First-principles data

Within DFT-HSE06, BaAlO2I (space group C2221) is found to have a theoretical lowest direct bandgap of 4.57 eV. Rb3Zr2Cl9 (space group R-3c) was studied in r2SCAN+rVV10, where its formation energy equals -2.26 eV/atom. Measurements on LiVO3 (C2/c) find a band gap of 3.1 eV (powder, 295 K, diffuse reflectance). Within DFT-HSE06, lithium metavanadate (LiVO3) (space group Cmce) is found to have a theoretical lowest direct bandgap of 4.62 eV. MgZrFe4 (space group F-43m) was studied in DFT-r2SCAN, where its formation energy equals -0.04 eV/atom.